{"formula": "In2Na2S3Te", "sg": "C2, #5", "case": "on the lattice of Ag2In2S3Te", "xc": "HSE06", "electron effective mass [m_e]": 0.27}
{"formula": "famatinite Cu3SbS4", "xc": "PET-OMAD-S (machine-learned potential)", "volume [Å³/atom]": 18.9, "expt.": "volume = 19.55 Å³/atom (diffraction)"}
{"formula": "TaSiGe", "sg": "P3_112, #151", "case": "-2.4% uniaxial strain along [0001]", "xc": "PBEsol", "density of states within about 0.2 eV of the Fermi level [states/eV per atom]": 0.335, "energy relative to the unstrained cell [meV/atom]": 12.34, "uniaxial stress, positive in tension [GPa]": -11.27}
{"formula": "Ac2CdO4", "sg": "I4/mmm, #139", "xc": "N12", "formation energy [eV/atom]": -2.43}
{"formula": "YSeCl", "sg": "Pmmn, #59", "xc": "r²SCAN50", "onset of strong absorption (10 per μm) [eV]": 6.471, "reflectance at 589 nm [%]": 10.46, "refractive index at 589 nm": 1.956, "extinction coefficient at 589 nm": 0.000, "refractive index at 193 nm": 2.935, "extinction coefficient at 193 nm": 0.075}
{"formula": "Sc2SbS", "sg": "Pmmn, #59", "xc": "r2SCAN", "formation energy [eV/atom]": -1.56}
{"formula": "Ag4Hg2Sn2SeS3Te4", "sg": "Cm", "xc": "PBEsol", "calculated band gap [eV]": 0.00}
{"formula": "carbon dioxide-III", "case": "+1.2% uniaxial strain along [100]", "xc": "LDA", "calculated band gap [eV]": 6.33}
{"formula": "PtSeS", "sg": "Pm, #6", "case": "Pm order with 46% unlike pairs", "xc": "r²SCAN+D3(BJ)", "energy relative to the P2/m order with 67% unlike pairs [meV/atom]": 5.727}
{"formula": "Al6RhIrW4", "sg": "P-3m1, #164", "xc": "PET-OMAD-S (machine-learned potential)", "remark": "without LO-TO splitting", "highest zone-center phonon [cm-1]": 585}
{"formula": "Lu2AsTe", "sg": "P-6m2, #187", "xc": "HSE06", "calculated band gap [eV]": 0.00}
{"formula": "ordered CrS1.5Se0.5", "sg": "P3m1, #156", "xc": "PET-OMat-S+D3(BJ) (machine-learned potential)", "remark": "without LO-TO splitting", "highest zone-center phonon [cm-1]": 499}
{"formula": "InFeIr2", "sg": "Fm-3m", "case": "on the lattice of MgFeIr2", "xc": "PBEsol", "mean distance to the nearest neighbour [Å]": 2.612, "mean distance from the In site to its 8 nearest neighbours [Å]": 2.612}
{"formula": "Si2C3", "sg": "C2/m, #12", "case": "+1% uniaxial strain along [100]", "xc": "Tersoff (force field)", "remark": "doubtful: it relaxed to a cell whose proportions differ from the given one's by over 8%", "volume [Å³/atom]": 9.6}
{"formula": "VHf4S8Te2", "sg": "P3m1, #156", "xc": "r²SCAN+rVV10", "lowest optical phonon at the zone centre (negative if imaginary) [cm⁻¹]": -46.82}
{"formula": "Cu3Ni4", "sg": "I4/mmm, #139", "xc": "PBEsol+DMFT", "largest lasting moment of a d shell in the paramagnet [μB]": 0.286, "largest instantaneous moment of a d shell [μB]": 1.013, "mass enhancement of the quasiparticles": 2.112}
{"formula": "Ga3In5Te4Se4", "sg": "P3m1, #156", "case": "at 6 GPa", "xc": "MACE-MPA-0+D3(BJ) (machine-learned potential)", "volume [Å³/atom]": 26.0}
{"formula": "AuAgBr4", "sg": "C2/m, #12", "xc": "r²SCAN+D3(BJ)", "formation energy [eV/atom]": -0.43}
{"formula": "MoAg2MgSe4", "sg": "I-4, #82", "xc": "HSE12s", "remark": "not the ground state; doubtful", "electron effective mass [m_e]": 0.64}
{"formula": "Li2Ga2SiS6", "sg": "Cc", "xc": "PBEsol", "lowest optical phonon at the zone centre (negative if imaginary) [cm⁻¹]": 51.88, "mean electronic relative permittivity": 5.220, "long-wavelength refractive index (mean over directions)": 2.285}
{"formula": "MoNb2S2Se4", "sg": "P3m1, #156", "xc": "r²SCAN+D3(BJ)", "formation energy [eV/atom]": -0.96}
{"formula": "SnPtS4", "sg": "Imma", "case": "on the lattice of SnPtSe4", "xc": "SG4", "hole mass (harmonic mean over directions) [m_e]": 0.876}
{"formula": "Mg3CuO4", "sg": "Cmmm", "xc": "r2SCAN", "formation energy [eV/atom]": -2.36}
{"formula": "Lu2C2N4O", "sg": "C2/c, #15", "case": "-1.5% biaxial strain in the (001) plane, other dimensions held", "xc": "r2SCAN", "energy relative to the unstrained cell [meV/atom]": 5.899, "mean in-plane stress, positive in tension [GPa]": -4.834}
{"formula": "Pt3MoS8", "sg": "C2/m, #12", "xc": "rVV10", "remark": "not the ground state", "formation energy [eV/atom]": -0.46}
{"formula": "RuIr", "sg": "P-3m1, #164", "xc": "PBEsol", "bulk modulus [GPa]": 368}
{"formula": "germanium dioxide (GeO2)", "sg": "C2/m, #12", "case": "+1% uniaxial strain along [001], other dimensions held", "xc": "r2SCAN", "calculated smallest direct gap [eV]": 4.363, "expt.": "unstrained GeO2 (rutile, P42/mnm): band gap = 4.68 eV"}
{"formula": "HfPb2O4", "sg": "I4/mmm, #139", "case": "at 12 GPa", "xc": "HSE06", "lattice constant a [Å]": 4.002, "lattice constant c [Å]": 12.51, "density [g/cm³]": 10.89, "mean distance to the nearest neighbour [Å]": 2.104, "mean distance from the Hf site to its 6 nearest neighbours [Å]": 2.025}
{"formula": "hafnium oxide (HfO2)", "sg": "Fm-3m, #225", "case": "on the lattice of NpO2", "xc": "rVV10+U", "Poisson's ratio (Hill average)": 0.288, "expt.": "unstrained HfO2 (phase not stated): Poisson's ratio = 0.2"}
{"formula": "Sn3Al2Pd3", "sg": "R-3m, #166", "xc": "HSE06", "bulk modulus [GPa]": 98}
{"formula": "In2O2Te", "sg": "I4/mmm, #139", "xc": "HSE06", "lowest optical phonon at the zone centre (negative if imaginary) [cm⁻¹]": -56.95}
{"formula": "ZrGaAl2", "sg": "P4/mmm", "xc": "MACE-MPA-0 (machine-learned potential)", "lowest optical phonon at the zone centre (negative if imaginary) [cm⁻¹]": 126.4}